Simulation summary

GeSi5 (#44) by r2SCAN meta-GGA -> crystallographic density D_x 2.877 g/cc, average nearest-neighbor distance 2.360 Å, cell length a 3.871 Å, unit cell dimension b 11.61 Å, c-axis length 5.473 Å, average nearest-neighbor distance at the 4-coordinate Ge site 2.397 Å
CaO2 (#63) by DFT (PBEsol) -> lowest optical phonon frequency at Γ (imaginary shown as negative) 27.76 cm^-1
GaLiS2 (#122) by r2SCAN+D4 -> mean atomic volume 19.7 Å^3/atom [experiment: GaLiS2 (Pna21): volume 20.01 Å³/atom (diffraction)]
Pd6Ge2Si (#174) by HSEsol -> calculated E_gap 0.00 eV
InCu2Mg3 (#123) by PET-MAD-S 1.6 (machine-learned potential) (remark: without LO-TO splitting) -> top zone-centre optical mode 281 cm^-1
InAsO4 (#63) by HSE06 hybrid DFT (remark: without LO-TO splitting) -> top zone-centre optical mode 927 cm^-1
In2AlGaB2N6 (P1) by PET-OMat-S (machine-learned potential) -> G_VRH 71.08 GPa, modulus of elasticity (Hill average) 184.4 GPa, ν_VRH 0.297, polycrystalline longitudinal elastic wave velocity v_l 6.872 km/s, transverse sound velocity v_t of the polycrystalline aggregate 3.692 km/s, Debye temperature from elastic constants 544.3 K
PtPdSr2Ge6 (#38) by OFR2 (remark: doubtful: it includes the strain energy of another functional's geometry) -> E_mix (ref. SrPdGe3 and SrPtGe3, both I4mm) 1.222 meV/atom
Ti2Lu2O7 (#12), -1.5% uniaxial strain along [001] by r2SCAN meta-GGA -> lowest optical phonon frequency at Γ (imaginary shown as negative) 103.3 cm^-1
ZnMgO2 (#123), 3 + 3 superlattice by DFT (PBEsol) -> mean atomic volume 9.6 Å^3/atom
FeCu4S4 (I-42m), at 1.5 GPa by PBEsol+DMFT -> largest long-lived d-shell local moment in the paramagnetic state 2.787 Bohr magnetons, largest instantaneous d-shell magnetic moment 2.995 Bohr magnetons
GaAgCl3Br (#1), -1% uniaxial strain along [100] by HSE06 hybrid DFT -> mean atomic volume 33.5 Å^3/atom